First-principles data

[MACE-MPA-0 (machine-learned potential)] RhCu3Al8 in C2: energy of formation = -0.32 eV per atom
[LDA] beta-GaSe in P6_3/mmc, hexagonal: computed band gap = 0.81 eV [lab value: band gap = 2.0 eV]
[rigid-ion Morse (force field)] Sn3SiO8 in Immm (remark: without LO-TO splitting): top optical phonon = 932 cm⁻¹
[LDA] PbZrCa2O6 in P4/mmm, tetragonal: lowest optical phonon at the zone centre (negative if imaginary) = -244.1 cm⁻¹, mean electronic relative permittivity = 4.788, long-wavelength refractive index (mean over directions) = 2.188, birefringence (extraordinary less ordinary index) = -0.021
[PET-OMat-S+D3(BJ) (machine-learned potential)] SnGeBi4Se8, sheet, +1% biaxial strain in its plane: energy relative to the unstrained cell = 0.931 meV/atom, mean in-plane stress, positive in tension = 0.717 N/m
[rSCAN] PbCdSe2 in Pmn21: mean electron mass = 1.02 electron masses
[PBE] BiAuO2 in P4mm, tetragonal (remark: doubtful): lattice constant c = 3.977 Å
[LDA] Nb2MgSrO6 in P4/mmm, tetragonal: density of states within about 0.2 eV of the Fermi level = 0.313 states/eV per atom